First-principles data

Crystal & Symmetry & System & Theory & Remark & Result & measured \\
\hline
TiGeSi & No. 15 & +2% [001] uniaxial strain & PBE & - & density of electronic states g(E) within roughly 0.2 eV on either side of the Fermi level 0.391 states/eV per atom; strain energy per atom 4.994 meV atom⁻¹; applied uniaxial stress (σ > 0 for tension) 5.266 GPa & - \\
InNbTe$_4$ & No. 74 & - & HSE06 & - & calculated band gap 0.00 eV & - \\
V$_3$WC$_4$ & No. 221 & - & PBE & - & density of electronic states g(E) within roughly 0.2 eV on either side of the Fermi level 0.562 states/eV per atom & - \\
Ca$_2$TiSnO$_6$ & No. 123 & - & PW91 & doubtful & electron effective mass 0.67 m_0 & - \\
NbTi$_3$O$_8$ & No. 12 & - & PBE & - & atomic volume 11.0 Å³ per atom & - \\
B$_2$CS & No. 156 & - & LDA & doubtful: it relaxed to a cell whose proportions differ from the given one's by over 8% & softest optical mode frequency at q = 0 (negative if unstable) 265.4 cm-1 & - \\
Y$_2$HfTiO$_7$ & No. 8 & at a pressure of 5 GPa & r2SCAN & doubtful & electron effective mass 2.62 m_0 & - \\
PdNiGeSi & No. 99 & (100) biaxial strain, ε = -1.6% & PBE & - & atomic volume 14.0 Å³ per atom & - \\
geikielite (MgTiO3) & R-3 & at 2.5 GPa & rigid-ion Morse (force field) & - & atomic volume 10.4 Å³ per atom & MgTiO3 (R-3) at ambient pressure: volume = 10.25 Å³/atom (diffraction) \\
NaMnBi & No. 129 & (110) biaxial strain, ε = +0.75% & PBE & - & atomic volume 25.9 Å³ per atom & - \\
InAl$_2$As$_3$ & No. 156 & +2.4% [0001] uniaxial strain & r2SCAN & - & strain energy per atom 5.395 meV atom⁻¹; applied uniaxial stress (σ > 0 for tension) 2.923 GPa & - \\
Nb$_2$CrMnP$_2$ & No. 31 & [100]–[010] shear strain: +3% & PBEsol & - & density of electronic states g(E) within roughly 0.4 eV on either side of the Fermi level 0.747 states/eV per atom; near-E$_F$ spin polarization -16.22 %; maximum spin magnetic moment on a single atom 1.545 Bohr magnetons; strain energy per atom 5.873 meV atom⁻¹; shear stress σ$_s$ 4.782 GPa & - \\
rock-salt MgSe & No. 225 & +1.5% [110] uniaxial strain & PBEsol & - & softest optical mode frequency at q = 0 (negative if unstable) 178.8 cm-1; one-third of the trace of the high-frequency dielectric tensor 6.721; orientationally averaged refractive index in the long-wavelength limit 2.592 & unstrained MgSe (rock salt, Fm-3m): refractive index = 2.44 (at 589 nm); unstrained MgSe (rock-salt, Fm-3m): electronic permittivity = 5.95 \\
Mg$_6$CdS$_7$ & No. 166 & - & MACE-MPA-0 (machine-learned potential) & - & K$_0$ 72 GPa & - \\
LaCu$_2$ & No. 191 & - & PBEsol & - & density of electronic states g(E) within roughly 0.2 eV on either side of the Fermi level 0.612 states/eV per atom & - \\
Li$_4$Cl$_3$Br & No. 65 & -1% [100] uniaxial strain & vdW-DF2 & without LO-TO splitting & ω$_{max}$(Γ) 407 cm-1 & - \\
CrTaO$_4$ & No. 65 & in the CrVO$_4$ lattice & PBEsol & - & density of electronic states g(E) within roughly 0.2 eV on either side of the Fermi level 0.218 states/eV per atom; near-E$_F$ spin polarization 70.62 %; maximum spin magnetic moment on a single atom 2.533 Bohr magnetons & - \\
Ru$_4$Ge$_3$Si & No. 146 & - & PET-MAD-S 1.6+D3(BJ) (machine-learned potential) & without LO-TO splitting & ω$_{max}$(Γ) 393 cm-1 & - \\
PbMgO$_2$ & No. 129 & - & AM05 & - & formation energy per atom -1.56 eV per atom & - \\
CsTlFBr & P4mm & - & LDA & doubtful; without LO-TO splitting & ω$_{max}$(Γ) 234 cm-1 & - \\
AgCrO2 & C2/m & -1% biaxial strain in the (100) plane & MACE-MPA-0 (machine-learned potential) & doubtful & strain energy per atom 2.177 meV atom⁻¹; ⟨σ$_∥$⟩ (tension positive) -2.708 GPa & - \\
6H-SiC & - & - & r2SCAN+D4 & - & relative energy E$_{rel}$ (reference: P3m1 structure) -0.25 meV atom⁻¹ & - \\
Zr2TiNbC2Si2 & Pmm2 & -0.8% biaxial strain in the (010) plane & PBE & - & density of electronic states g(E) within roughly 0.2 eV on either side of the Fermi level 0.487 states/eV per atom & - \\
cubic CsSnBr$_3$ & - & -1% [110] uniaxial strain & WC & - & harmonic mean of the directional hole effective masses 0.059 m_0 & - \\